DFT results

Tersoff (force field) run on Ge₅Si₃ [Cm], -1.5% (001) biaxial strain finished: volume per atom = 21.1 Å³ per atom
DFT-r2SCAN run on Ti₃Al₅ [Pmmm], +1.5% (001) biaxial strain finished: volume per atom = 16.1 Å³ per atom
PBE+D3(BJ) run on Te [Pm3̄m] finished: volume per atom = 31.2 Å³ per atom; vs observed: Te (P3121): volume = 34.00 Å³/atom (diffraction)
PET-OMat-S (machine-learned potential) run on FePtPdNi [Pmmm], +0.75% biaxial strain in the (010) plane finished: volume per atom = 13.7 Å³ per atom
DFT-r2SCAN run on tetragonal CaTiO₃ perovskite, +1.2% (001) biaxial strain finished: volume per atom = 11.4 Å³ per atom; vs observed: unstrained CaTiO3 (I4/mcm): volume = 11.76 Å³/atom (298 K, diffraction)
PET-MAD-S 1.6+D3(BJ) (machine-learned potential) run on In₄Se₃S [Cm], +1.5% (100) biaxial strain finished: volume per atom = 29.1 Å³ per atom
DFT-PBE run on Zn₄S₃Te [Cm] finished: volume per atom = 22.6 Å³ per atom
DFT (LDA) run on SnGe₂O₆ [C222] finished: volume per atom = 17.3 Å³ per atom
PET-OMAD-S+D3(BJ) (machine-learned potential) run on K₂O₆BrCl [R3m] finished: volume per atom = 15.7 Å³ per atom
PET-MAD-S 1.6 (machine-learned potential) run on InGa₃O₆ [Cm] finished: volume per atom = 11.4 Å³ per atom
SevenNet-l3i5 (machine-learned potential) run on polydymite (Ni₃S₄) finished: volume per atom = 14.9 Å³ per atom; vs observed: volume = 15.10 Å³/atom (diffraction)
DFT-PBE run on Ta2O5 [Pmm2], +1% biaxial strain in the (100) plane finished: volume per atom = 13.0 Å³ per atom; vs observed: unstrained Ta2O5 (Pmmm): volume = 12.73 Å³/atom (diffraction)
DFT-PBEsol run on zinc-blende SnGe, under an applied pressure of 3 GPa finished: volume per atom = 27.4 Å³ per atom
DFT-PBEsol run on NbWIr₆ [P6̄m2] finished: volume per atom = 14.4 Å³ per atom
DFT-PBE run on GaGeTaO₆ [P4₂nm], under an applied pressure of 7.5 GPa finished: volume per atom = 10.4 Å³ per atom
DFT-PBE run on HfTiC₂ [Pmmn], +1.5% (010) biaxial strain finished: volume per atom = 11.7 Å³ per atom
DFT-PBEsol run on ZnInAl [P4mm] finished: volume per atom = 19.8 Å³ per atom
EAM (force field) run on CoFeNi2 [P4mm], -1% uniaxial strain along [001] finished: volume per atom = 11.1 Å³ per atom
DFT-PBE run on FeNiF₄ [Cmmm] finished: volume per atom = 12.0 Å³ per atom
DFT-PBE run on HgZn₇S₆Se₂ [Cm] finished: volume per atom = 21.8 Å³ per atom
MACE-MPA-0 (machine-learned potential) run on Hf2Mo3N5 [I4/mmm] finished: volume per atom = 11.1 Å³ per atom
MACE-MPA-0 (machine-learned potential) run on hexagonal Laves phase TiFe₂, +2% strain applied along the [112̄0] axis finished: volume per atom = 13.0 Å³ per atom; vs observed: unstrained TiFe2 (P63/mmc): volume = 12.89 Å³/atom (diffraction)
PET-OMat-S (machine-learned potential) run on CeOs₄P₁₂ [Im3̄] finished: volume per atom = 15.8 Å³ per atom
DFT-r2SCAN run on thortveitite-type Cd₂V₂O₇ finished: volume per atom = 14.2 Å³ per atom; vs observed: Cd2V2O7 (P-1): volume = 12.79 Å³/atom (296 K, diffraction)
DFT-r2SCAN run on V₂MnCoBi₂ [R3m] finished: volume per atom = 17.3 Å³ per atom
MACE-MPA-0 (machine-learned potential) run on MnS [P63/mmc], at 10 GPa (remark: doubtful: it relaxed to a cell whose proportions differ from the given one's by over 8%) finished: volume per atom = 12.6 Å³ per atom; vs observed: MnS (F-43m) at ambient pressure: volume = 21.95 Å³/atom (diffraction)
MACE-MPA-0 (machine-learned potential) run on AuPb₄ [Ccce] finished: volume per atom = 30.2 Å³ per atom
PBE+U run on Sr2GdTaO6 [P21/c] finished: volume per atom = 14.7 Å³ per atom
MACE-MPA-0 (machine-learned potential) run on Tl₂Ba₂CuO₆ [I4/mmm] finished: volume per atom = 16.7 Å³ per atom; vs observed: Tl2Ba2CuO6 (Cmce): volume = 15.87 Å³/atom (diffraction)
SevenNet-l3i5 (machine-learned potential) run on CaSbO3 [Pm-3m] finished: volume per atom = 14.5 Å³ per atom
LAK run on TaAs [P6̄2m] finished: volume per atom = 20.5 Å³ per atom
DFT-r2SCAN run on B2 InSb finished: volume per atom = 26.8 Å³ per atom; vs observed: InSb (F-43m): volume = 33.85 Å³/atom (diffraction)